Calculated properties

GeSiN2O [No. 9], +2% [010] uniaxial strain
functional: PBEsol
total (electronic + ionic) dielectric constant: 7

MgGeN2 [R-3m], -1.6% uniaxial strain along [0001]
functional: PBE
total (electronic + ionic) dielectric constant: 23

sodium chloride (NaCl), -1.5% [111] uniaxial strain
functional: PBE+D3
total (electronic + ionic) dielectric constant: 7
experiment: unstrained NaCl (Fm-3m): static permittivity = 5.77 (bulk)

ordered WSe0.5Te1.5 [No. 156], (0001) plane strained biaxially by -2.4%
functional: PBE+D3(BJ)
remark: doubtful
total (electronic + ionic) dielectric constant: 17

ordered In0.5Ga0.5P [No. 156]
functional: PBEsol
remark: doubtful
total (electronic + ionic) dielectric constant: 13

CsLuC2O6 [No. 15], pressurized to 5 GPa
functional: PBEsol
total (electronic + ionic) dielectric constant: 8

ZrPCl [No. 156]
functional: PBE+D3(BJ)
total (electronic + ionic) dielectric constant: 22

chlorargyrite (silver chloride), fixed NaCl cell
functional: PBE
total (electronic + ionic) dielectric constant: 22
experiment: unstrained AgCl (Fm-3m): static permittivity = 11.2 (298 K)

HfSiO4 [F-43m], +1% biaxial strain in the (001) plane
functional: PBE
total (electronic + ionic) dielectric constant: 4
experiment: unstrained HfSiO4 (I41/amd): static permittivity = 9.71 (powder, LCR meter at 1 MHz)

K2Ag2GeSe4 [No. 70]
functional: r2SCAN
total (electronic + ionic) dielectric constant: 12

ordered Ge0.5Si0.5O2 [No. 65], -1.2% [100] uniaxial strain
functional: r2SCAN
total (electronic + ionic) dielectric constant: 12

InGaAl2N4 [P-42m], +6.75% shear strain between [110] and [001]
functional: r2SCAN+D3(BJ)
total (electronic + ionic) dielectric constant: 10

α-cesium chloride [No. 221], pressurized to 0.5 GPa
functional: LDA
total (electronic + ionic) dielectric constant: 7
experiment: CsCl (Pm-3m) at ambient pressure: static permittivity = 7.2 (infrared reflectivity oscillator fit)

tungsten disulfide (WS2) [No. 194], -0.75% [1-100] uniaxial strain
functional: PBE+D3(BJ)
total (electronic + ionic) dielectric constant: 12

rock-salt MgS [Fm-3m], +1.5% biaxial strain in the (001) plane
functional: PBE
total (electronic + ionic) dielectric constant: 18
experiment: unstrained MgS (rock salt, Fm-3m): static permittivity = 11

ScInGa2O6 [No. 146], +2.4% (0001) biaxial strain, out-of-plane dimension fixed
functional: PBE
total (electronic + ionic) dielectric constant: 21